Computed values

With DFT-r2SCAN, we obtain for YFe2Ga in No. 51 a modulus of rigidity of 55 GPa and an E-modulus of 136 GPa.
Calculations on Ag3CuGa20S32 in I-42m with DFT-HSE06 yield a ΔH_f of -0.74 eV atom⁻¹.
Calculations on the sulfur interstitial in ordered Cd0.25Zn0.75Te in No. 215 with r2SCAN+rVV10 yield a S binding energy (one added atom) of -1.14 eV, a volume change on inserting one S atom of 22.7 Å³ and a change in total cell magnetisation on addition of one sulfur atom of 0.00 μB.
With DFT-r2SCAN, we obtain for GeSb4Se4 in P-3m1 a bulk modulus of 21 GPa.
Calculations on Eu2H3I in P-3m1 with DFT-HSE06 yield a computed VBM–CBM gap of 1.34 eV.
With r2SCAN+rVV10, we obtain for ordered Hf0.2Ti0.8Se2 in No. 164 a ΔH_f of -1.34 eV atom⁻¹.
With DFT-r2SCAN, we obtain for Mg4Hg4Si8P15N in P1 (gap: own, wavelength: 589, thickness: 500) a computed absorption onset offset E_onset − E_g of 0.35 eV, a computed Kane parameter E_p for the transition across the lowest direct bandgap of 0.24 eV, a refractive index at 589 nm of 3.41 and a birefringence at a wavelength of 589 nm of 0.125.
Calculations on Cu2HgGeSe3S in No. 8 with r2SCAN+rVV10 yield an elongation of the equilibrium crystal shape of 1.01, a flatness of the equilibrium crystal habit of 1.16, a relative area of the most exposed facet family in the Wulff construction of 24 %, a weighted surface energy γ̄ (Wulff shape) of 0.54 J/m^2, an energy of formation of a 5 nm nanocrystal of -0.213 eV atom⁻¹ and a sphericity of the Wulff shape of 0.939.
With RPBE, we obtain for ZrIrSi(101) surface in No. 62 (slab: large) a RPBE adsorption energy of H of -0.761 eV.
Calculations on HoNiAl4 in Cmcm with DFT-r2SCAN yield an atomic volume of 16.9 A^3/atom.
Calculations on La3Zn2Sn2 in No. 71 with DFT-PBEsol yield a modulus of rigidity of 27 GPa and an E-modulus of 71 GPa.
Calculations on SrCuSeF in P4/nmm with DFT-HSE06 yield a computed VBM–CBM gap of 2.49 eV. Experiment gives SrCuSeF (P4/nmm) a band gap of 2.8 eV (film, UV-vis-NIR optical transmission).
With r2SCAN+U, we obtain for Mn3Nb6O11 in No. 164 an atomic volume of 12.3 A^3/atom.
Calculations on L12 TaCo3(111) surface with DFT-r2SCAN yield a ΔE_H2O* (r2SCAN) of -0.86 eV, a ΔE_NH3* (r2SCAN) of -1.25 eV and a ΔE_ad(H2O) − ΔE_ad(NH3) from DFT with r²SCAN of 0.385 eV.
With DFT-r2SCAN, we obtain for M-type LuTaO4 a ΔH_f of -3.52 eV atom⁻¹.
Calculations on BiWSbO6(001) surface in No. 5 (against: GaAs) with r2SCAN+rVV10 yield a semilocal IP of 6.80 eV and an E_vac − E_CBM (semilocal DFT) of 5.12 eV.
Calculations on BaCu3Si2 in No. 12 with revTPSS yield a magnetic moment of 0.00 μ_B/atom.
With DFT-r2SCAN, we obtain for Ti3SbH(111) surface in No. 221 a work function Φ of 4.15 eV.
With DFT-HSE06, we obtain for SmBN2 in No. 167 (remark: 4f levels left out) a computed minimum direct band gap of 3.35 eV and a computed energy gap including spin-orbit interaction of 3.29 eV.
Calculations on Ga16Sn7OsO32 in No. 8 with DFT-r2SCAN yield a bulk modulus of 64 GPa.
With r2SCAN+rVV10, we obtain for Ni2Ga3 in P-3m1 a magnetic moment of 0.00 μ_B/atom.
Calculations on Sc6Co5(001) surface in No. 139 with DFT-r2SCAN yield a work function Φ of 3.42 eV.
With DFT-r2SCAN, we obtain for ordered Ba0.125Ca0.875F2 in No. 225 an atomic volume of 14.2 A^3/atom.
With DFT-r2SCAN, we obtain for La2MgCu2(211) surface in No. 127 a surface energy γ of 0.91 J/m^2.
Calculations on AuInO2 in R-3m with DFT-r2SCAN yield a magnetic moment of 0.00 μ_B/atom.
With r2SCAN+rVV10, we obtain for TlBC4N4 in No. 88 a density of 3.14 g/cm³, a decomposition energy (negative if stable) of 510 meV per atom and an E_coh of 5.65 eV atom⁻¹. Experimentally, it has a density of 2.895 g/cm³ (tetragonal, calculated from X-ray cell).
Calculations on MgZr(PO4)2·4H2O in No. 2 with DFT-HSE06 yield a computed minimum direct band gap of 6.48 eV.
With r2SCAN with spin-orbit coupling, we obtain for La17YBi6O36 in No. 1 a valence-band-edge spin splitting calculated with r²SCAN of 0.000 meV, a r²SCAN linear spin-splitting constant α_VBM of 0.03 eV Å, a proportion of Rashba-type spin texture at the VB edge calculated with r²SCAN of 0.00 %, a CBM spin splitting (r2SCAN) of 0.000 meV and a linear-in-k spin-splitting parameter of the conduction band edge from r²SCAN of 0.03 eV Å.
With DFT-HSE06, we obtain for Na2AuSb in No. 63 a computed VBM–CBM gap of 0.66 eV.
With HSE06 with spin-orbit coupling where it matters, at 300 K, we obtain for AlSb in No. 216 a density of states effective mass of holes calculated with the HSE06 hybrid functional of 0.61 m_e.
With DFT-r2SCAN, we obtain for Sc3CO2(010) surface in No. 71 a surface energy γ of 1.35 J/m^2.
Calculations on barite-type BaMnO4 with r2SCAN+rVV10 yield a bulk modulus of 62 GPa.